r2SCAN run on Ba2Ag4CuGe3 [#115], under biaxial strain of +1.5% in the (001) plane finished: lattice constant a = 4.692 Å, lattice constant c = 10.45 Å, density = 7.130 g/cm³, mean distance to the nearest neighbour = 2.827 Å, shortest distance from Ge to its first shell of neighbours = 2.638 Å, longest distance from Ge to its first shell of neighbours = 2.703 Å
r2SCAN run on YCoGa5 [P4/mmm], +0.75% biaxial strain in the (001) plane finished: lattice constant a = 4.215 Å, lattice constant c = 6.729 Å, density = 6.897 g/cm³, mean distance to the nearest neighbour = 2.606 Å, shortest distance from Y to its first shell of neighbours = 2.974 Å, longest distance from Y to its first shell of neighbours = 2.980 Å [expt.: unstrained YCoGa5 (HoCoGa5-type tetragonal, P4/mmm): a = 4.213, c = 6.793 Å (single crystal, 296 K, single-crystal X-ray diffraction)]
MACE-MPA-0 (machine-learned potential) run on Ba2HgMoO6 [#225] (remark: without LO-TO splitting) finished: highest zone-center phonon = 770 cm-1
MACE-MPA-0 (machine-learned potential) run on Ni7Cu2 [P-62m] finished: elastic constant C44 = 39.34 GPa, Poisson's ratio (Hill average) = 0.337, longitudinal speed of sound in a polycrystal = 5.415 km/s, transverse speed of sound in a polycrystal = 2.687 km/s, elastic Debye temperature = 402.1 K